DFT results

vdW-DF2 run on AlB2-type YB₂ finished: V/N = 12.6 Å3/atom [experiment: volume 12.12 Å³/atom (diffraction)]
MACE-MPA-0 (machine-learned potential) run on MgAgSr₂ in P4/mmm, tetragonal finished: V/N = 33.8 Å3/atom
BEEF-vdW run on PtMo₅ in Cmmm, orthorhombic finished: mean density of states in a window of roughly ±0.2 eV centred on E_F = 1.020 states/eV per atom
HSE06 run on GaInBAs₃ in Cm, monoclinic finished: calculated E_gap = 0.86 eV
GAM run on AlAu in P4/nmm, tetragonal (remark: doubtful: it relaxed to a cell whose proportions differ from the given one's by over 8%) finished: calculated E_gap = 0.00 eV [experiment: AlAu (monoclinic B31, P21/m): band gap 0 eV (metallic, no gap)]
r²SCAN run on ZnCdAt4 in I-4, 1 + 1 superlattice finished: V/N = 44.3 Å3/atom
PBEsol run on AlLiRb₂F₆ in P3̄m1, trigonal, -2% biaxial strain parallel to (112̄0) finished: strain energy per atom = 2.553 meV atom⁻¹, mean in-plane stress (negative in compression) = -1.455 GPa
r²SCAN run on H₂CdO₂ in Cm, monoclinic finished: minimum first-shell coordination distance d_min of Cd = 2.252 Å, longest Cd bond length in the first coordination shell = 2.442 Å
r²SCAN run on Zr3N4 in C2/m finished: calculated E_gap = 1.16 eV [experiment: Zr3N4 (cubic (c-Zr3N4), I-43d): band gap 1.6 eV]
r²SCAN run on W3Pd in Pm-3n finished: V/N = 15.6 Å3/atom
r²SCAN run on ZnHg₂PbSe₄ in Pm, monoclinic finished: calculated E_gap = 0.80 eV
MACE-MPA-0 (machine-learned potential) run on AgRh₂Ru in P4/mmm, tetragonal finished: formation energy from the elements = 0.13 eV atom⁻¹